## Au2Cu3, (001) film, about 15 Å thick
HSE results
calculated band gap E_g: 0.00 eV

## Zn₄Rh₂GeSi [#187]
GGA-PBEsol results
calculated band gap E_g: 0.00 eV

## Ni₃Fe₄ [#160]
GGA-PBEsol results
calculated band gap E_g: 0.00 eV

## (1 0 0) In₆PSb₅ surface [#5], 20.4 Å film
HSE results
calculated band gap E_g: 0.81 eV

## Pb4S2SeTe [C2/m], (100) surface, 14.0 Å film
HSE06@PBE results
calculated band gap E_g: 1.71 eV

## CoNbGe [#186]
GGA-PBEsol results
calculated band gap E_g: 0.00 eV

## ZnO [R3m], (11-20) surface, 6.4 Å film
GGA-PBEsol results
calculated band gap E_g: 1.43 eV
observed: bulk ZnO (P63mc): band gap = 3.4 eV

## PdGa3 [Cmcm], (100) surface, 8.5 Å film
r²SCAN results
calculated band gap E_g: 0.00 eV

## La2Cu2O5 [Pbam], (100) surface, 10.8 Å film
HSE03 results
calculated band gap E_g: 0.00 eV

## (0 1 0) ZnCaAs surface [#12], 8.4 Å film
HSE12s results
calculated band gap E_g: 0.89 eV

## HgNaSe [#12]
HSE12 results
calculated band gap E_g: 2.51 eV

## (112̄0) CuBa₂LiP₂ surface [#187], 4.3 Å film
HISS results
calculated band gap E_g: 1.17 eV

## Mn3B2 [P4/mbm]
HISS results
calculated band gap E_g: 0.00 eV

## (1 1 0) SnAgYTe₃ surface [#11], 7.6 Å film
r²SCAN results
calculated band gap E_g: 1.37 eV

## Ti3MoCo2 [P4/mmm], (101) surface, 5.7 Å film
LDA results
calculated band gap E_g: 0.00 eV

## (112̄0) BiCsSTe surface [#160], 8.7 Å film
r²SCAN results
calculated band gap E_g: 1.95 eV

## Au₂Tl₂Th₂SeS₅ [#38]
HSE results
calculated band gap E_g: 2.20 eV

## SnGe2 [I41/amd], (001) surface, 18.0 Å film, hydrogen-capped
r²SCAN results
calculated band gap E_g: 0.19 eV

## (1 0 0) Al₂SrTe₄ surface [#97], 16.4 Å film
HSE results
calculated band gap E_g: 2.50 eV

## BSe [#160], freestanding sheet, 1 layer
HSE06+D3 results
calculated band gap E_g: 3.54 eV

## YScAl2N4 [R3m], (11-20) surface, 7.8 Å film
vdW-DF3-opt1 results
calculated band gap E_g: 1.06 eV

## (101̄1) Hg surface [#194], 10.0 Å film
HSE results
calculated band gap E_g: 0.00 eV
observed: bulk Hg (solid): band gap = 0 eV (a metal, no gap)

## Ni₃Pt₂B₂ [#12]
GGA-PBEsol results
calculated band gap E_g: 0.00 eV

## (0 1 0) SnPbSSe surface [#11], 8.4 Å film
HSE12s results
calculated band gap E_g: 1.74 eV